{"formula": "trigonal GaAl2BN4", "sg": "#156", "xc": "PBEsol", "lattice constant a [Å]": 3.004, "lattice constant c [Å]": 9.806, "density [g/cm³]": 4.128, "mean distance to the nearest neighbour [Å]": 1.770}
{"formula": "monoclinic CoPd2Ni3", "sg": "#5", "case": "ε_[001] = -1%, uniaxial", "xc": "PBEsol", "lattice constant a [Å]": 7.749, "lattice constant b [Å]": 4.510, "lattice constant c [Å]": 4.815, "density [g/cm³]": 10.37, "mean distance to the nearest neighbour [Å]": 2.503, "shortest distance from Ni to its first shell of neighbours [Å]": 2.485}
{"formula": "orthorhombic Mo4Ag", "sg": "#69", "case": "ε_[010] = -1.5%, uniaxial", "xc": "PBE", "lattice constant a [Å]": 3.193, "lattice constant b [Å]": 4.358, "lattice constant c [Å]": 23.10, "density [g/cm³]": 10.16, "mean distance to the nearest neighbour [Å]": 2.701, "shortest distance from Mo to its first shell of neighbours [Å]": 2.701}
{"formula": "monoclinic AlGa3O6", "sg": "#8", "case": "(001) plane strained biaxially by +1.5%", "xc": "PBEsol", "lattice constant a [Å]": 12.33, "lattice constant b [Å]": 3.052, "lattice constant c [Å]": 5.729, "density [g/cm³]": 5.278, "mean distance to the nearest neighbour [Å]": 1.865, "shortest distance from O to its first shell of neighbours [Å]": 1.835}
{"formula": "orthorhombic MoNbAg2Al4", "sg": "#25", "case": "(100) plane strained biaxially by -0.8%", "xc": "PBEsol", "lattice constant a [Å]": 3.886, "lattice constant b [Å]": 3.892, "lattice constant c [Å]": 8.366, "density [g/cm³]": 6.725, "mean distance to the nearest neighbour [Å]": 2.737, "shortest distance from Ag to its first shell of neighbours [Å]": 2.718}
{"formula": "Cd2Zn2S3Se", "sg": "P3m1", "case": "+0.5% biaxial strain in the (0001) plane", "xc": "PBEsol", "lattice constant a [Å]": 4.003, "lattice constant c [Å]": 26.28, "density [g/cm³]": 4.833, "mean distance to the nearest neighbour [Å]": 2.403, "shortest distance from S to its first shell of neighbours [Å]": 2.308, "longest distance from S to its first shell of neighbours [Å]": 2.506}
{"formula": "tetragonal NaAgSe", "sg": "#129", "case": "(001) plane strained biaxially by +1.5%", "xc": "LDA", "lattice constant a [Å]": 4.193, "lattice constant c [Å]": 6.996, "density [g/cm³]": 5.667, "mean distance to the nearest neighbour [Å]": 2.781, "shortest distance from Ag to its first shell of neighbours [Å]": 2.725, "longest distance from Ag to its first shell of neighbours [Å]": 3.159}
{"formula": "gamma-Nb4N3", "sg": "#139", "xc": "PBEsol", "lattice constant a [Å]": 4.352, "lattice constant c [Å]": 8.570, "density [g/cm³]": 8.462, "mean distance to the nearest neighbour [Å]": 2.152, "expt.": "a = 4.386, c = 8.683 Å (γ); NbN0.75 (alloy, γ, I4/mmm): density = 8.32 g/cm³ (pycnometric)"}
{"formula": "cubic Sc3InN4", "sg": "#221", "case": "at 10 GPa", "xc": "LDA", "lattice constant a [Å]": 4.417, "density [g/cm³]": 5.891, "mean distance to the nearest neighbour [Å]": 2.208, "shortest distance from N to its first shell of neighbours [Å]": 2.208, "longest distance from N to its first shell of neighbours [Å]": 2.208, "change in volume [%]": -4.099}
{"formula": "1T-NiTe2", "sg": "P-3m1", "case": "-1% biaxial strain in the (0001) plane", "xc": "PBE+D3(BJ)", "lattice constant a [Å]": 3.801, "lattice constant c [Å]": 5.162, "density [g/cm³]": 8.069, "mean distance to the nearest neighbour [Å]": 2.565, "shortest distance from Te to its first shell of neighbours [Å]": 2.565, "longest distance from Te to its first shell of neighbours [Å]": 2.565, "expt.": "unstrained NiTe2 (CdI2 type, P-3m1): a = 3.855 Å; unstrained NiTe2 (P-3m1): density = 7.72 g/cm³ (directly measured)"}
{"formula": "monoclinic InGaPAs", "sg": "#6", "case": "(100) plane strained biaxially by -1.2%", "xc": "PBEsol", "lattice constant a [Å]": 5.817, "lattice constant b [Å]": 4.019, "lattice constant c [Å]": 8.076, "density [g/cm³]": 5.109, "mean distance to the nearest neighbour [Å]": 2.418, "shortest distance from In to its first shell of neighbours [Å]": 2.521}
{"formula": "HgZnS2", "sg": "R3m", "case": "at 2 GPa", "xc": "PBE", "lattice constant a [Å]": 3.980, "lattice constant c [Å]": 19.83, "density [g/cm³]": 6.044, "mean distance to the nearest neighbour [Å]": 2.391, "shortest distance from Zn to its first shell of neighbours [Å]": 2.319, "longest distance from Zn to its first shell of neighbours [Å]": 2.399}
{"formula": "hexagonal Co2IrNiAs2", "sg": "#189", "case": "(0001) plane strained biaxially by +1%", "xc": "PBE", "lattice constant a [Å]": 6.489, "lattice constant c [Å]": 6.503, "density [g/cm³]": 10.90, "mean distance to the nearest neighbour [Å]": 2.389, "shortest distance from Co to its first shell of neighbours [Å]": 2.446, "longest distance from Co to its first shell of neighbours [Å]": 2.923}
{"formula": "orthorhombic CoCuZn4Hg4", "sg": "#35", "xc": "PBE", "lattice constant a [Å]": 6.012, "lattice constant b [Å]": 8.329, "lattice constant c [Å]": 16.54, "density [g/cm³]": 9.515, "mean distance to the nearest neighbour [Å]": 2.516, "shortest distance from Cu to its first shell of neighbours [Å]": 2.452}
{"formula": "CaCoGe2", "sg": "Immm", "xc": "PBE", "lattice constant a [Å]": 4.278, "lattice constant b [Å]": 8.726, "lattice constant c [Å]": 15.68}
{"formula": "KMo3S3", "sg": "P63/m", "case": "-1% biaxial strain in the (0001) plane", "xc": "PBEsol", "lattice constant a [Å]": 8.640, "lattice constant c [Å]": 4.399, "density [g/cm³]": 4.941, "mean distance to the nearest neighbour [Å]": 2.580, "shortest distance from S to its first shell of neighbours [Å]": 2.457, "longest distance from S to its first shell of neighbours [Å]": 2.563, "expt.": "unstrained KMo3S3 (P63/m): a = 8.82, c = 4.44 Å"}
{"formula": "Nb3VSe6", "sg": "P6322", "case": "+2.25% uniaxial strain along [1-100]", "xc": "PBEsol", "lattice constant a [Å]": 6.056, "lattice constant c [Å]": 12.49, "density [g/cm³]": 6.816, "mean distance to the nearest neighbour [Å]": 2.528, "shortest distance from Se to its first shell of neighbours [Å]": 2.499, "longest distance from Se to its first shell of neighbours [Å]": 2.618}
{"formula": "monoclinic GeSiCSn", "sg": "#8", "xc": "PBE", "lattice constant a [Å]": 13.58, "lattice constant b [Å]": 3.153, "lattice constant c [Å]": 7.239, "density [g/cm³]": 5.104, "mean distance to the nearest neighbour [Å]": 2.107, "β of the conventional cell [°]": 103.6}
{"formula": "CsGaO2", "sg": "Fd-3m", "case": "at 15 GPa", "xc": "r2SCAN", "lattice constant a [Å]": 8.089, "density [g/cm³]": 5.889, "mean distance to the nearest neighbour [Å]": 2.152, "shortest distance from Cs to its first shell of neighbours [Å]": 3.353, "longest distance from Cs to its first shell of neighbours [Å]": 3.503, "change in volume [%]": -11.77}
{"formula": "NaV8O13", "sg": "P1", "xc": "PBE+U", "lattice constant a [Å]": 6.528, "lattice constant b [Å]": 6.559, "lattice constant c [Å]": 6.562}
{"formula": "rhombohedral InGaO3", "sg": "#155", "xc": "PBE", "lattice constant a [Å]": 5.345, "lattice constant c [Å]": 14.12, "density [g/cm³]": 6.631, "mean distance to the nearest neighbour [Å]": 2.057, "shortest distance from O to its first shell of neighbours [Å]": 2.007, "longest distance from O to its first shell of neighbours [Å]": 2.115}
{"formula": "In2GaAlSe6", "sg": "R3", "case": "+0.75% uniaxial strain along [0001]", "xc": "PBEsol", "lattice constant a [Å]": 6.641, "lattice constant c [Å]": 18.19, "density [g/cm³]": 5.738, "mean distance to the nearest neighbour [Å]": 2.575, "shortest distance from Ga to its first shell of neighbours [Å]": 2.561, "longest distance from Ga to its first shell of neighbours [Å]": 2.625}
{"formula": "beta-elemental tin", "case": "ε_[110] = -0.8%, uniaxial", "xc": "PBE", "lattice constant a [Å]": 5.918, "lattice constant c [Å]": 3.233, "density [g/cm³]": 6.964, "mean distance to the nearest neighbour [Å]": 3.067, "shortest distance from Sn to its first shell of neighbours [Å]": 3.067, "longest distance from Sn to its first shell of neighbours [Å]": 3.233, "expt.": "unstrained Sn (white tin, I41/amd): density = 7.3 g/cm³ (293 K); unstrained Sn (β, I41/amd): a = 5.831, c = 3.182 Å"}
{"formula": "cubic Cs2MoNaF6", "sg": "#225", "case": "(111) plane strained biaxially by +1.2%", "xc": "PBE", "lattice constant a [Å]": 9.047, "density [g/cm³]": 4.475, "mean distance to the nearest neighbour [Å]": 2.340, "shortest distance from Mo to its first shell of neighbours [Å]": 2.086, "longest distance from Mo to its first shell of neighbours [Å]": 2.086, "strain normal to the (111) plane [%]": -0.823}
{"formula": "Sb2SeTe2", "case": "free-standing 2D crystal", "xc": "PBEsol", "lattice constant a [Å]": 4.155, "mean distance to the nearest neighbour [Å]": 2.936, "height between the outermost atoms [Å]": 7.226, "shortest distance from Te to its first shell of neighbours [Å]": 2.971, "longest distance from Te to its first shell of neighbours [Å]": 3.131}
{"formula": "Y2GeSiO7", "sg": "C2/m", "xc": "PBEsol", "lattice constant a [Å]": 10.68, "lattice constant b [Å]": 9.044, "lattice constant c [Å]": 6.914, "density [g/cm³]": 4.376, "mean distance to the nearest neighbour [Å]": 1.788, "β of the conventional cell [°]": 117.4}
{"formula": "orthorhombic BaNi5Sb3", "sg": "#63", "xc": "PBE", "lattice constant a [Å]": 4.090, "lattice constant b [Å]": 12.94, "lattice constant c [Å]": 12.65}
{"formula": "monoclinic Al5PAs2Sb2", "sg": "#8", "xc": "PBE", "lattice constant a [Å]": 13.76, "lattice constant b [Å]": 4.159, "lattice constant c [Å]": 10.19, "density [g/cm³]": 3.661, "mean distance to the nearest neighbour [Å]": 2.490, "β of the conventional cell [°]": 119.5}
{"formula": "tetragonal CdGa2GeN4", "sg": "#82", "case": "(001) plane strained biaxially by -0.75%", "xc": "PBEsol", "lattice constant a [Å]": 4.557, "lattice constant c [Å]": 9.317, "density [g/cm³]": 6.532, "mean distance to the nearest neighbour [Å]": 1.939, "shortest distance from Ge to its first shell of neighbours [Å]": 1.882, "longest distance from Ge to its first shell of neighbours [Å]": 1.882}
{"formula": "orthorhombic TaV2W3", "sg": "#65", "xc": "LDA", "lattice constant a [Å]": 3.101, "lattice constant b [Å]": 4.449, "lattice constant c [Å]": 12.88, "density [g/cm³]": 15.59, "mean distance to the nearest neighbour [Å]": 2.606}
{"formula": "orthorhombic PbSnSSe", "sg": "#38", "xc": "r2SCAN", "lattice constant a [Å]": 4.271, "lattice constant b [Å]": 4.228, "lattice constant c [Å]": 11.99, "density [g/cm³]": 6.700, "mean distance to the nearest neighbour [Å]": 2.693, "shortest distance from Pb to its first shell of neighbours [Å]": 2.729}
{"formula": "orthorhombic AuPb2Sn2", "sg": "#37", "xc": "r2SCAN", "lattice constant a [Å]": 6.748, "lattice constant b [Å]": 12.08, "lattice constant c [Å]": 6.742, "density [g/cm³]": 10.26, "mean distance to the nearest neighbour [Å]": 2.928, "shortest distance from Au to its first shell of neighbours [Å]": 2.874}